Task: estimate the DFT-r2SCAN result for L10 MnPt (uniaxial [100] strain of +1.5%).
Answer: calculated band gap 0.00 eV
Experiment gives unstrained MnPt (P4/mmm) a band gap of 0 eV (metallic, no gap).

Q: What does DFT-r2SCAN give for Rh<sub>5</sub>Pd<sub>3</sub>Mo in No. 44?
A: The volume is 14.2 Å³/atom.

Q: What does DFT-PBEsol give for TiGeO<sub>4</sub> in No. 82 (remark: doubtful)?
A: The hole mass (harmonic mean over directions) is 3.173 m_e.

Q: What does DFT-r2SCAN give for Ti8AgPdZn2 in I4/mmm (-0.5% uniaxial strain along [001])?
A: The volume is 16.3 Å³/atom.

Q: What does LDA (VWN) give for wurtzite CdS in P63mc (+1% biaxial strain in the (10-10) plane)?
A: The calculated band gap is 0.86 eV.
Experiment gives unstrained CdS (hexagonal, P63mc) a band gap of 2.42 eV.

Q: What does DFT-PBEsol give for FeAl in Pnma?
A: The energy of formation is -0.26 eV/atom.
Measurements on FeAl (B2, Pm-3m) find a formation enthalpy of -12.2 kcal/mol.

Task: estimate the DFT-PBEsol result for Fr<sub>3</sub>HBr<sub>2</sub> in No. 164 (fixed Fr<sub>3</sub>HCl<sub>2</sub> cell).
Answer: calculated smallest direct gap 2.971 eV

Q: What does DFT-r2SCAN give for Pb<sub>4</sub>CdS<sub>5</sub> in No. 139 (uniaxial [100] strain of +1%)?
A: The calculated band gap is 0.88 eV.

Q: What does OFR2 give for GaMg<sub>7</sub> in No. 187?
A: The density of states within about 0.2 eV of the Fermi level is 0.408 states/eV per atom.

Q: What does r²SCAN+rVV10 give for C<sub>10</sub>H<sub>10</sub>Cl<sub>2</sub>N<sub>2</sub>Pd in No. 12?
A: The density is 1.977 g/cm³, the mean distance to the nearest neighbour is 1.240 Å, the lattice constant a is 7.321 Å, the lattice constant b is 14.25 Å, the lattice constant c is 5.403 Å and the β of the conventional cell is 91.37 °.

Task: estimate the DFT-r2SCAN result for CuNiPTe<sub>2</sub> in No. 36.
Answer: density 6.736 g/cm³, mean distance to the nearest neighbour 2.458 Å, lattice constant a 3.778 Å, lattice constant b 17.37 Å, lattice constant c 6.139 Å and mean distance from the Ni site to its 6 nearest neighbours 2.489 Å

Task: estimate the r²SCAN0 result for CuAgC4N6 in Amm2 (-1% biaxial strain in the (001) plane).
Answer: calculated smallest direct gap 4.732 eV

Q: What does OFR2 give for Hf3ZrC2 in C2/m (remark: doubtful: it includes the strain energy of another functional's geometry)?
A: The energy of formation is -0.77 eV/atom.

Task: estimate the DD-r²SCANH result for rock-salt strontium oxide in No. 225 (+3% equibiaxial strain in (110), other strain components zero).
Answer: calculated band gap 5.82 eV
Measurements on unstrained SrO (Fm-3m) find a band gap of 5.8 eV.

Q: What does SevenNet-0 (machine-learned potential) give for Ni<sub>2</sub>ScSb in No. 225?
A: The elastic constant C11 is 133.4 GPa, the elastic constant C12 is 141.0 GPa and the elastic constant C44 is 46.19 GPa.

Task: estimate the DFT-PBEsol result for AlCo<sub>2</sub>W in No. 225 (fixed TaCo<sub>2</sub>Al cell).
Answer: mean distance to the nearest neighbour 2.549 Å and mean distance from the W site to its 8 nearest neighbours 2.549 Å

Task: estimate the DFT-r2SCAN result for wurtz-stannite GaCd<sub>2</sub>AgS<sub>4</sub>.
Answer: volume 23.5 Å³/atom
In experiments on it, the volume is 23.30 Å³/atom (293 K, diffraction).

Task: estimate the DFT-PBEsol result for SiGe<sub>10</sub>C<sub>3</sub> in No. 44.
Answer: volume 17.8 Å³/atom

Task: estimate the DFT (LDA) result for C<sub>6</sub>H<sub>5</sub>BrN<sub>2</sub> in No. 2 (remark: doubtful).
Answer: mean electron mass 6.06 m_e

Task: estimate the SevenNet-l3i5 (machine-learned potential) result for NiPt<sub>2</sub>CoFe<sub>6</sub> in No. 99.
Answer: elastic constant C44 77.85 GPa, Poisson's ratio (Hill average) 0.372, longitudinal speed of sound in a polycrystal 4.621 km/s, transverse speed of sound in a polycrystal 2.088 km/s and elastic Debye temperature 301.0 K

Task: estimate the TPSS result for TaRb<sub>2</sub>SBr<sub>5</sub> in No. 107 (remark: doubtful).
Answer: hole mass (harmonic mean over directions) 1.456 m_e

Task: estimate the mBEEF result for MnRuSr<sub>2</sub>O<sub>6</sub> in No. 127.
Answer: density of states within about 0.4 eV of the Fermi level 0.213 states/eV per atom, spin polarisation near the Fermi level -27.86 % and largest spin moment on one atom 3.127 μB

Task: estimate the DFT-HSE06 result for CdPt<sub>4</sub>U in No. 216 (remark: not the ground state).
Answer: density of states within about 0.2 eV of the Fermi level 0.930 states/eV per atom, spin polarisation near the Fermi level 65.84 % and largest spin moment on one atom 1.988 μB

Task: estimate the DFT-r2SCAN result for Ca2RuTaO6 in C2/m.
Answer: energy of formation -2.75 eV/atom

Q: What does DFT-PBEsol give for Ni<sub>2</sub>CeSi<sub>2</sub> in No. 139?
A: The density of states within about 0.2 eV of the Fermi level is 1.150 states/eV per atom.

Q: What does DFT-HSE06 give for Zn<sub>3</sub>Hg<sub>2</sub>CdSe<sub>6</sub> in No. 25?
A: The volume is 26.1 Å³/atom.

Q: What does DFT-HSE06 give for CoUSb<sub>2</sub> in No. 129 (remark: not the ground state)?
A: The net moment is 0.80 μB/atom.

Task: estimate the HSE06+BSE result for palmierite-type strontium orthovanadate.
Answer: binding energy of the lowest direct exciton 1.957 eV, energy of the lowest bright exciton 3.663 eV and refractive index at 589 nm with excitons 2.008

Task: estimate the HSE06+D3(BJ) result for C<sub>5</sub>H<sub>5</sub>BrNO<sub>4</sub>Re in No. 2 (external pressure of 3 GPa).
Answer: calculated band gap 3.93 eV

Task: estimate the r²SCAN+rVV10 result for VSnTiS<sub>6</sub> in No. 163.
Answer: energy of formation -1.00 eV/atom

Q: What does DD-r²SCANH give for BiScBa<sub>2</sub>O<sub>6</sub> in No. 225?
A: The calculated band gap is 4.24 eV.

Task: estimate the DFT-PBEsol result for Fr3K2AgSbP in R3m (remark: doubtful).
Answer: hole mass (harmonic mean over directions) 1.016 m_e